Simulation summary

We ran HSE06 on C$_{14}$H$_{8}$Cl$_{2}$ in P$\bar{1}$ and found that its calculated band gap is 2.26 eV.

We ran r2SCAN+U+rVV10 on Rb$_{2}$TlMoCl$_{6}$ in P2$_{1}$/m and found that its calculated band gap is 3.42 eV.

We ran HSE06 on Cs$_{2}$Ce$_{2}$NpS$_{6}$ in C2/m and found that its calculated band gap is 2.37 eV.

We ran HSE06 on Ca$_{2}$RuAuN in P4/mmm and found that its calculated band gap is 0.00 eV.

We ran HSE06 on RbZnNpS3 in Cmcm and found that its calculated band gap is 2.33 eV.

As measured, BaGa2GeSe6 (R3) has a band gap of 2.38 eV. When BaGa2GeSe6 in C2/c is calculated with HSE06, the calculated band gap is 2.28 eV.

We ran HSE06 on Sr$_{2}$Ca$_{3}$P$_{4}$ in P2$_{1}$/c and found that its calculated band gap is 1.52 eV.

When Zr2Pt2SnGe in Pm is calculated with HSE06, the calculated band gap is 1.41 eV.